At the HSE06 hybrid DFT level, NpCr2Ge2 in I4/mmm shows a net moment of 0.7 μB/atom.
According to HSE06 hybrid DFT, MgPb4SSe4 in I4/m (at 6 GPa) has a lattice constant a of 9.165 Å, a lattice constant c of 5.895 Å, a density of 8.055 g/cm³, a mean distance to the nearest neighbour of 2.743 Å, a shortest distance from Pb to its first shell of neighbours of 2.825 Å and a longest distance from Pb to its first shell of neighbours of 3.094 Å.
At the MEAM (force field) level, the Ti-Ni compound Ti7Ni6 in R-3m, No. 166 ((0001) in-plane biaxial strain of +0.75%) shows an energy relative to the unstrained cell of 1.440 meV/atom and a mean in-plane stress, positive in tension of 2.212 GPa.
At the TASK level, C7H5N3S6 in P-1, No. 2 shows a calculated smallest direct gap of 0.675 eV.
At the HSE12 level, cadmium zinc sulfide (CdZn3S4) in P-4m2, No. 115 shows a calculated band gap of 3.4 eV. In the lab, Cd0.25Zn0.75S (alloy, P63mc) shows a band gap of 3.2 eV (film, optical absorption).
At the r2SCAN meta-GGA level, the Zr-Pd-In compound Zr3Pd4In2 in P-3m1, No. 164 (at p = 6 GPa) shows a density of states within about 0.2 eV of the Fermi level of 0.483 states/eV per atom.
At the MACE-MPA-0 (machine-learned potential) level, strontium calcium gallium arsenide (Sr2CaGa2As4) in C2/m, No. 12 ((001) in-plane biaxial strain of -3.6%) shows an energy relative to the unstrained cell of 19.16 meV/atom and a mean in-plane stress, positive in tension of -3.489 GPa.
At the r2SCAN+D3(BJ) level, Al2IBr in C2/m, No. 12 shows an energy of formation of -0.6 eV/atom.
At the mBEEF level, Ga2SiGeO6 in P31m, No. 157 (at p = 12 GPa) shows a calculated smallest direct gap of 4.535 eV.
According to SevenNet-0 (machine-learned potential), the W-Ni-Al compound W2NiAl3 in R-3m, No. 166 has an elastic constant C44 of 70.90 GPa, a Poisson's ratio (Hill average) of 0.328, a longitudinal speed of sound in a polycrystal of 5.383 km/s, a transverse speed of sound in a polycrystal of 2.726 km/s and an elastic Debye temperature of 378.7 K.
At the DFT-LDA level, Ag2CdSiSSe3 in Cm shows a hole mass (harmonic mean over directions) of 0.662 m_e.
According to r2SCAN+D3(BJ), bismuth selenide (Bi3Se4) in R-3m, No. 166 ((0001) in-plane biaxial strain of -3%) has a density of states within about 0.2 eV of the Fermi level of 0.436 states/eV per atom and a mean in-plane stress, positive in tension of -1.855 GPa.
According to r2SCAN meta-GGA, the La-Ga compound La4Ga3 in R-3, No. 148 has an energy of formation of -0.5 eV/atom.
At the DFT (PBEsol) level, FeIr3 in Pm-3m shows an elastic constant C12 of 238.5 GPa, an elastic constant C44 of 282.6 GPa, a largest spin moment on one atom of 0.769 μB, a Poisson's ratio (Hill average) of 0.230, a longitudinal speed of sound in a polycrystal of 5.849 km/s and a transverse speed of sound in a polycrystal of 3.464 km/s.
According to r2SCAN meta-GGA, In4AuSb5 in R-3m has a volume of 27 Å³/atom.
At the HSE06+D3(BJ) level, monoclinic CBr4 (at p = 4 GPa) shows a lowest optical phonon at the zone centre (negative if imaginary) of 23.54 cm⁻¹.
According to MACE-MPA-0 (machine-learned potential), Rb2SiSb2 in Ibam, No. 72 ((010) in-plane biaxial strain of -0.5%) has an energy relative to the unstrained cell of 0.242 meV/atom and a mean in-plane stress, positive in tension of -0.199 GPa.
According to HSE06+D3, C18H24N2O4 in P-1, No. 2 (at p = 2 GPa) has a calculated band gap of 1.6 eV.
At the mBJ level, manganese zinc gallium oxide (MnZnGa4O8) in F-43m, No. 216 ((111) in-plane biaxial strain of +2%) shows a net moment of 0.4 μB/atom.
At the r2SCAN meta-GGA level, GdSH in P4/nmm, No. 129 shows a volume of 16 Å³/atom.
At the r2SCAN+D3(BJ) level, C6H9N3S2 in P21 (+2.4% biaxial strain in the (001) plane) shows an energy relative to the unstrained cell of 0.546 meV/atom and a mean in-plane stress, positive in tension of 0.344 GPa.
According to r2SCAN meta-GGA, Y3ScBi4O12 in Pm has a calculated smallest direct gap of 2.764 eV.
At the DFT-LDA level, C8H8ClNO6 in P-1, No. 2 (at p = 4 GPa) shows a calculated band gap of 2.3 eV.
According to HSE06 hybrid DFT, Sc4BAs2 in I4/mmm, No. 139 has a density of states within about 0.2 eV of the Fermi level of 0.468 states/eV per atom.